CuAu-type In<sub>0.5</sub>Ga<sub>0.5</sub>P was studied in GGA-PBEsol, where its volume per atom equals 22.6 A^3/atom.
Hf2Ga2C (R-3m) was studied in LDA, where its volume per atom equals 16.6 A^3/atom.
Within rev-vdW-DF2, InPS (C2/m) is found to have a volume per atom of 24.9 A^3/atom.
Within M06-SX, CdH<sub>6</sub>Sr<sub>2</sub> (P-3m1) is found to have a volume per atom of 12.9 A^3/atom.
In the lab, unstrained CrGa (R-3m) shows a volume of 13.78 Å³/atom (diffraction). Within r²SCAN, CrGa (Pm-3m) (uniaxial [111] strain of +1.6%) is found to have a volume per atom of 14.9 A^3/atom.
Within r²SCAN, Cd<sub>4</sub>Mn<sub>6</sub>S<sub>3</sub>Se<sub>6</sub>Te (Pm) (AFM, alternating (010) planes) is found to have a volume per atom of 26.0 A^3/atom.
Within PET-OMat-S (machine-learned potential), Y3Ru2Sn (P4/mmm) is found to have a volume per atom of 22.1 A^3/atom.
CoIr<sub>2</sub>Zn (P4mm) was studied in LDA (remark: doubtful), where its volume per atom equals 12.6 A^3/atom.